## Sc5CN4 [I4/m, no. 87], neutral Sc vacancy (V(Sc)) (next to 2 C and 4 N), 30-atom supercell
HSE12s results
remark: doubtful: the run may have ended in a false, metastable or unconverged electronic or spin state
DOS within ~0.4 eV of EF: 0.196 states/eV per atom

## Y4AgIn [P4/mmm], Cu substituting for Ag, 1 in 4
DFT-LDA results
DOS within ~0.4 eV of EF: 1.214 states/eV per atom

## Pd6AuIn8 [R-3, no. 148]
r2SCAN meta-GGA results
DOS within ~0.4 eV of EF: 0.347 states/eV per atom

## TiPtPd [Pnma, no. 62], neutral Pt vacancy (V(Pt)), 24-atom supercell
r²SCAN+SOC results
DOS within ~0.4 eV of EF: 0.651 states/eV per atom

## IrSn2 [Fm-3m], Be substituting for Sn, 12.5% Be
HISS+SOC results
DOS within ~0.4 eV of EF: 0.366 states/eV per atom

## ScAu [Pm-3m, no. 221], Y dopant on a Sc site (Y(Sc)), 1 out of 16
HSE03 results
DOS within ~0.4 eV of EF: 0.552 states/eV per atom

## Y2Au3Si [Pmm2, no. 25]
GGA-PBEsol results
DOS within ~0.4 eV of EF: 0.474 states/eV per atom

## Hf4Nb2TiC7 [Imm2, no. 44]
MS-PBEl results
DOS within ~0.4 eV of EF: 0.238 states/eV per atom

## D0c Pt3Al, Ni dopant on a Pt site (Ni(Pt)) (site 1 of 2), 1 out of 24
HSE06 hybrid DFT results
DOS within ~0.4 eV of EF: 0.419 states/eV per atom

## Fe2CoAl4 [I4/mmm]
r2SCAN meta-GGA results
remark: doubtful: the average over energy may be far from the value at the Fermi level itself, and can even change the other way
DOS within ~0.4 eV of EF: 0.693 states/eV per atom

## TaRhP [Pnma], As substituting for P, 1 in 8
r2SCAN meta-GGA results
DOS within ~0.4 eV of EF: 0.508 states/eV per atom

## face-centered cubic nickel
WC results
DOS within ~0.4 eV of EF: 1.483 states/eV per atom
near-EF spin polarization: -68.87 %
maximum atom-resolved spin moment: 0.656 Bohr magnetons
measured: ordered moment 0.62 μB (for Ni, neutron scattering)

## AuSnSb [P213]
TM results
DOS within ~0.4 eV of EF: 0.425 states/eV per atom

## Nb3In [Pm-3n], W substituting for In, 1 in 8
MS1 results
DOS within ~0.4 eV of EF: 1.119 states/eV per atom

## InAl5P3As3 [P3m1, no. 156]
HSE06 hybrid DFT results
DOS within ~0.4 eV of EF: 0.157 states/eV per atom

## Hf6TiC5N2 [Cm, no. 8]
HSE03 results
DOS within ~0.4 eV of EF: 0.160 states/eV per atom